First-principles data

r2SCAN+U run on LiNiFe3O6 (space group C2) finished: volume = 10.0 Å³ per atom
r2SCAN+rVV10 run on V2MoO6F4 (space group P21) finished: formation energy = -2.56 eV per atom
r2SCAN+rVV10 run on Bi3O4Br (space group P4/mmm) finished: shear modulus = 39 GPa, Young's modulus = 99 GPa
DFT-r2SCAN run on Gd4Pt3Tl4 (space group P-43m) finished: magnetic moment = 2.90 μB per atom
PBEsol+U+V (U and V by linear response) run on CrBr3 (space group R-3), element: Cr finished: band gap by PBEsol+U+V = 1.78 eV; vs lab value: optical gap = 1.68 eV (4.2 K, optical absorption)
DFT-r2SCAN run on GdPt4Pb (space group F-43m) finished: largest atomic moment = 7.03 μB, magnetisation = 0.00 T, size of the spin polarisation at Fermi level = 0.0 %, lead of parallel spins over the best other order = -1 meV per magnetic atom
DFT-r2SCAN run on KGd4O2N3 (space group R-3m) finished: density = 7.76 g/cm³, energy above competing phases = 1 meV/atom, cohesive energy = 5.93 eV/atom, states at Fermi level = 0.01 per eV per atom
PBE force theorem, mean field run on Heusler Co2TiSn (space group Fm-3m), transition: Curie finished: mean-field Curie temperature by the force theorem = 534 K